According to PBEsol, rhombohedral Al4Pd2Li (R-3m) has a net magnetic moment μ of 0.00 μB/atom.
According to r2SCAN, Fe2NiSi (F-43m) has a net magnetic moment μ of 1.36 μB/atom. When it is measured, the saturation moment per atom is 1.025 μB (inverse Heusler, Hg2CuTi type, SQUID magnetometry).
At the r2SCAN level, orthorhombic ReVB2 (Amm2) shows a net magnetic moment μ of 0.00 μB/atom.
At the r2SCAN level, ZnBe13S15 (P3m1) shows a net magnetic moment μ of 0.00 μB/atom.
At the r2SCAN+U level, orthorhombic NiO2 (Pnma) shows a net magnetic moment μ of 0.00 μB/atom.
At the r2SCAN level, hexagonal NbCr2N3 (P6_3/mmc) shows a net magnetic moment μ of 0.00 μB/atom.
At the r2SCAN level, Y2Fe3Al (R-3m) shows a net magnetic moment μ of 0.00 μB/atom.
At the r2SCAN level, hexagonal Zn5Y (P6/mmm) shows a net magnetic moment μ of 0.00 μB/atom.